First-principles data

crystal & symmetry & system & theory & remark & maximum spin magnetic moment on a single atom [Bohr magnetons] & experimental value \\
\hline
La$_{6}$TiVO$_{12}$ & P-62m, no. 189 & - & DFT (r2SCAN) & doubtful: two programs disagree under PBEsol & 1.762 & - \\
Zr$_{3}$GeO$_{8}$ & I-42m, no. 121 & vanadium atom occupying a zirconium lattice site (4-fold site), 16.7% V & DFT-PBE & doubtful & 0.933 & - \\
PtCoCu$_{6}$ & P4/mmm, no. 123 & - & revPBE & - & 1.560 & - \\
CrO3 & Ama2 & N substituting for O (site 1 of 3), 16.7% N & PBE+D3(BJ) & doubtful & 0.498 & - \\
rutile (TiO$_{2}$) & - & vanadium atom occupying a titanium lattice site, 1 in 8 & DFT-PBEsol & - & 0.829 & - \\
hexagonal BaVSe3 & P63/mmc & - & hybrid DFT (HSE06) & - & 1.891 & - \\
Cr$_{2}$BrCl$_{5}$ & - & freestanding sheet & DFT-PBE & - & 2.702 & - \\
HgMnO3 & Pm-3m & - & DFT-PBE & - & 2.350 & - \\
Pb$_{2}$ZrTiO$_{6}$ & Pmm2, no. 25 & P$_\text{O}$ (next to 2 Zr), 8.33% P & MS2 & - & 0.291 & - \\
MnZnSe2 & R3m & - & PW91+U & not the ground state & 4.534 & - \\
α-FeSO4 & Cmcm & - & DFT-PBEsol & - & 3.515 & ordered moment = 4.1 μB (CrVO4 type, for Fe) \\
MnFeC2O6 & R-3 & B substituting for C, 1 in 8 & DFT-PBEsol & not the ground state; doubtful: differences from other cells or methods may come from unequal k-meshes, smearings or other settings & 4.107 & - \\
TiIrBr$_{6}$ & C2/c, no. 15 & - & hybrid DFT (HSE06) & - & 0.898 & - \\
Zn4TeSe3 & P-43m & In substituting for Zn, 1 in 16 & DFT-PBE & - & 0.183 & - \\
VSnO$_{4}$ (100) & Cmmm, no. 65 & 13.0 Å film & DFT-PBEsol & - & 0.756 & - \\
Ni$_{2}$AlO$_{4}$ & I4$_{1}$/amd, no. 141 & - & DFT (r2SCAN) & not the ground state & 1.375 & - \\
GdSb & - & slab model of the (001) surface, about 9 Å thick, with Lu for the outermost Gd & DFT (LDA) & - & 6.773 & - \\
MoS$_{2}$ & - & In$_\text{Mo}$ in a sheet, 1 in 12 & hybrid DFT (HSE06) & - & 0.424 & - \\
Na2Sr2CS & P-6 & As substituting for S (site 2 of 3), 1 in 6 & DFT-PBEsol & - & 0.137 & - \\
W2MoCrN4 & P-3m1 & neutral W vacancy, 32-atom cell & hybrid DFT (HSE06) & - & 2.386 & - \\
LiFe6Ge4 & R-3m & (0001) surface, 19.2 Å film & DFT-PBEsol & - & 1.995 & - \\
sphalerite-type CdSe & - & Cu$_\text{Cd}$, 1 in 16 & DFT-PBE & - & 0.244 & - \\
TiTa$_{2}$NbO$_{8}$ (010) & Imm2, no. 44 & 10.3 Å film & DFT-PBEsol & doubtful & 0.323 & - \\
SrFe$_{2}$As$_{2}$ (101) & I4/mmm, no. 139 & 3.8 Å film & DFT-PBE & - & 1.970 & - \\
NaLiMn$_{2}$S$_{4}$ & Pmm2, no. 25 & - & DFT-PBE & not the ground state & 3.754 & - \\
MnBi2Te4 & R-3m & - & r2SCAN+rVV10 & not the ground state & 4.425 & ordered moment = 4.04 μB (for Mn, 10 K, neutron powder diffraction) \\
R-phase BiFeO$_{3}$ & - & - & r2SCAN+rVV10 & - & 3.969 & ordered moment = 4.11 μB (rhombohedrally distorted perovskite, single crystal, for Fe) \\
Mn$_{2}$AlAs & P2$_{1}$, no. 4 & - & DFT-PBEsol & - & 2.225 & - \\
MnTaO4 & C2/m & - & DFT-PBEsol & - & 3.620 & - \\
ScSbSeTe$_{2}$ & Cm, no. 8 & Pb$_\text{Sc}$ (9-fold site), 1 in 6 & B3LYP & - & 0.084 & - \\
WO$_{3}$ & P2$_{1}$/c, no. 14 & N$_\text{O}$ (site 2 of 3), 8.33% N & DFT-PBEsol & doubtful & 0.254 & - \\
TiVO$_{4}$ (100) & Pmn2$_{1}$, no. 31 & 5.6 Å film & DFT-PBEsol & - & 0.642 & - \\